Simulation summary

The (100) surface of Ag4Bi2O5 in Pnna was studied in r²SCAN, where its surface energy per unit area equals 0.5 J/m^2. The (041) surface plane of Zn2NiBa in Cmcm (spin-restricted) was studied in r²SCAN, where its surface energy per unit area equals 0.8 J/m^2. Ba3P2S8 in P-3m1 was studied in r²SCAN, where its ρ_calc equals 3.60 g/cm^3, its energy relative to competing phases equals 7 meV/atom and its atomization energy per atom equals 4.30 eV/atom. Ca2AuSi2 in Immm was studied in r²SCAN, where its K0 equals 67 GPa. Within r²SCAN, MoTe2O7 in P2_1/c is found to have a cell volume per atom of 15 Å3/atom. Experimentally, it has a volume of 14.65 Å³/atom (diffraction). The (120) surface plane of AlSiCN in Pca2_1 was studied in r²SCAN, where its surface energy per unit area equals 2.4 J/m^2. Fe8O9 in P1 was studied in r2SCAN+U, where its shear modulus μ equals 55 GPa and its elastic modulus (E) equals 147 GPa. GaPdSc in Pnma was studied in r²SCAN, where its shear modulus μ equals 36 GPa and its elastic modulus (E) equals 97 GPa. Within r²SCAN, IrInO4 in P2_1/c is found to have a maximum on-site magnetic moment of 0.58 Bohr magnetons, a saturation magnetic polarisation Js of 0.00 T, a magnitude of the spin polarisation P at the Fermi energy of 0.00 % and an energy change from FM to the most stable non-FM ordering of -66 meV per magnetic atom. Within r²SCAN, Nb4O5 in P42/nmc is found to have a total magnetic moment per atom of 0.0 Bohr magnetons per atom. Cu19La5P12 in P-62m was studied in r²SCAN, where its ρ_calc equals 6.79 g/cm^3, its energy relative to competing phases equals 9 meV/atom, its atomization energy per atom equals 4.34 eV/atom and its electronic density of states at the Fermi level N(EF) equals 0.25 per eV per atom. Within r²SCAN, ZnZr4O2 in Cmcm is found to have a K0 of 162 GPa.